Computed values

| compound | symmetry | method | result | expt. |
|---|---|---|---|---|
| RbZr2Se6 | Immm | r2SCAN+rVV10 | absorption cross section per unit volume of a small sphere in water from 400 to 700 nm 16 μm²/μm³; absorption cross section per unit volume of a small sphere in water from 700 to 1350 nm 2.3 μm²/μm³ | - |
| CuWO4 | P21/c | r2SCAN+U | largest magnetic moment from the spin density integrated over an atomic sphere 0.72 μB; stabilization energy of the best altermagnetic state over the best competing magnetic state -13 meV per magnetic atom | CuWO4 (P-1): ordered moment 0.67 μB (for Cu) |
| Y3CrPd12 | P4/mmm | r2SCAN meta-GGA | Vzz(Cr) -0.55 ×10²¹ V/m²; Cr-site field-gradient asymmetry parameter 0.00; magnitude of the Cr quadrupole coupling constant 2.01 MHz; highest-frequency Cr NQR line 1.01 MHz | - |
| Sc4PdGaAl2 | R-3m | r2SCAN meta-GGA | modulus of elasticity in shear 36.5 GPa; Young's modulus E 96.5 GPa; Poisson's ratio ν 0.32; calculated density 4.50 g cm⁻³; incompressibility K 89.6 GPa; universal elastic anisotropy index 3.6 | - |
| La6Ag2O | P21/c | r2SCAN meta-GGA | Vzz(Ag) 10.3 ×10²¹ V/m²; Ag-site field-gradient asymmetry parameter 0.26; Vzz(O) 1.10 ×10²¹ V/m²; O-site field-gradient asymmetry parameter 0.88; magnitude of the O quadrupole coupling constant 0.683 MHz; highest-frequency O NQR line 0.184 MHz | - |
| Sr3FeSn2O9 | P-3m1 | r2SCAN+U | total magnetic moment per atom 0.27 Bohr magnetons per atom | - |
| SnV3Cl8 | R-3m | HSE06 hybrid DFT | size of the largest magnetic moment inside any vanadium atomic sphere 2.53 μB | - |
| Na2Ni2TiS4 | C2/m | r2SCAN meta-GGA | average volume per atom 16.9 Å³/atom | - |
| Ra2YCr3O8 | P4/mmm | r2SCAN+U | Re(ε) at 633 nm 5.6; ε″(633 nm) 0.93 | - |
| SmAuBi2 | P4/nmm | r2SCAN+rVV10 | elastic tensor component C11 103 GPa; elastic tensor component C12 50.9 GPa; elastic tensor component C13 63.5 GPa; elastic tensor component C33 90.7 GPa; elastic tensor component C44 25.7 GPa; elastic tensor component C66 32.3 GPa | - |
| orthorhombic perovskite GdCoO3 | - | r2SCAN+U | electron effective mass along the c axis 0.75 m_0; electron effective mass along the a axis 0.93 m_0; b-axis electron effective mass 4.8 m_0 | - |
| Ca2MoN3 | C2/c | r2SCAN meta-GGA | mean Bader charge on calcium atoms 1.48 e; mean Bader charge on molybdenum atoms 1.80 e; mean Bader charge on nitrogen atoms -1.59 e | - |